Computed values

Zr3NbO8 in R-3m, no. 166 was studied in revPBE, where its volume per atom equals 11.2 Å3/atom.
BeCe2As2Te in P-6m2 was studied in SevenNet-l3i5 (machine-learned potential) (remark: doubtful: it relaxed to a cell whose proportions differ from the given one's by over 8%), where its volume per atom equals 31.2 Å3/atom.
Within r2SCAN+rVV10, InGaTe2 in P63mc is found to have a volume per atom of 33.1 Å3/atom.
Within SevenNet-0 (machine-learned potential), Mn4N in Pm-3m is found to have a volume per atom of 10.5 Å3/atom. Experimentally, Mn4N (Pm-3m) has a volume of 11.57 Å³/atom (diffraction).
H2SeO4 in P2_12_12_1, no. 19 was studied in SevenNet-l3i5+D3(BJ) (machine-learned potential), where its volume per atom equals 11.4 Å3/atom. When it is measured, the volume is 11.54 Å³/atom (diffraction).
MoVS4 in P-6m2, no. 187 was studied in rev-vdW-DF2, where its volume per atom equals 17.4 Å3/atom.
Within GGA-PBEsol, Sb3AlO4S2 in Amm2, no. 38 (under 8 GPa) is found to have a volume per atom of 14.0 Å3/atom.
Within SevenNet-l3i5 (machine-learned potential), Li2PdSb in F-43m, no. 216 is found to have a volume per atom of 16.3 Å3/atom.